Pd6Pt5In (Cmmm, No. 65) by DFT (r2SCAN) -> mean Bader basin volume (Pd) 14.5 Å³, mean Bader basin volume (Pt) 16.8 Å³, mean Bader basin volume (In) 13.3 Å³
TlInSnBr4 (Cmcm, No. 63), 119Sn Mössbauer spectroscopy by r²SCAN+rVV10 -> isomer shift against CaSnO3 or SnO2 (Sn) 4.04 mm/s, quadrupole splitting (Sn) 0.04 mm/s, field gradient Vzz (Sn) -0.53 ×10²¹ V/m², field gradient's asymmetry (Sn) 0.24
TaNb2Mn (I4/mmm) by DFT (r2SCAN) -> permittivity at 633 nm (ε1) -0.63, permittivity at 633 nm (ε2) 26
Gd2AuGe (Amm2, No. 38) by DFT (r2SCAN) -> states at the Fermi level per eV per atom of its element (Gd 5d) 0.81, states at the Fermi level per eV per atom of its element (Gd 4f) 0.017, states at the Fermi level per eV per atom of its element (Au 5d) 0.10, states at the Fermi level per eV per atom of its element (Ge 4s) 0.006, states at the Fermi level per eV per atom of its element (Ge 4p) 0.18
LiCuP3O9 (P-1, No. 2) by r²SCAN+U -> volume 12.0 Å³/atom; vs experiment: volume = 11.98 Å³/atom (diffraction)
PbAlPuO6 (P-31c, No. 163) by DFT (r2SCAN) -> volume 14.1 Å³/atom
MgHf2Zr2 (C2/c) by DFT (r2SCAN) -> absorption of a small sphere in water (400 to 700 nm) 13 μm²/μm³, absorption of a small sphere in water (700 to 1350 nm) 4.8 μm²/μm³
Zr3NiRhPtAl3 (P-6, No. 174) by DFT (r2SCAN) -> shear modulus 60.0 GPa, Young's modulus 160 GPa, Poisson ratio 0.33, density 7.76 g/cm³, hydrostatic bulk modulus 158 GPa, universal anisotropy index 2.2
TiAu8Al2 (C2/m, No. 12) by DFT (r2SCAN) -> nearest neighbours (Au–Al) 2.52 Å, nearest neighbours (Ti–Au) 2.72 Å
LiHg2Cl5 (P1, No. 1) by r²SCAN+rVV10 shifted to the HSE06 gap -> onset of direct absorption at 1 per μm 4.10 eV, computed onset above band gap 0.39 eV, onset of direct absorption at 10 per μm 4.52 eV, direct absorption at 589 nm 0.00 per μm, efficiency of an ideal solar cell 0.5 μm thick by direct absorption 0.0 %
Sr2Ni (Pnma, No. 62) by r²SCAN+rVV10 -> mean Bader charge (Sr) 0.72 e, mean Bader charge (Ni) -1.45 e
K2SnSi3O9 (P63/m) by DFT (r2SCAN) -> mean Bader basin volume (K) 20.1 Å³, mean Bader basin volume (Sn) 9.4 Å³, mean Bader basin volume (Si) 2.8 Å³, mean Bader basin volume (O) 16.4 Å³
CuNiSe4 (P21/c) by DFT (r2SCAN) -> quadrupole coupling size (Ni) 3.37 MHz, highest NQR line (Ni) 1.75 MHz
TlCuSe2 (I-42d, No. 122) by DFT (r2SCAN) -> absorption of a small sphere in water (400 to 700 nm) 19 μm²/μm³, absorption of a small sphere in water (700 to 1350 nm) 7.6 μm²/μm³
CaAu10Ga2 (Fmmm) by DFT (r2SCAN) -> unscreened plasma energy of free electrons 5.10 eV, least unscreened plasma energy over polarisations 4.52 eV, plasmonic quality −ε1/ε2 at 633 nm 1.0, sunlight absorbed by an opaque piece 26 %, daylight through a 10 nm film 30 %, width of hyperbolic range 0.00 eV
Ta8N (P4_2/mnm, No. 136) by DFT (r2SCAN) -> field gradient Vzz (N) -3.24 ×10²¹ V/m², field gradient's asymmetry (N) 0.26, quadrupole coupling size (N) 1.60 MHz, highest NQR line (N) 1.31 MHz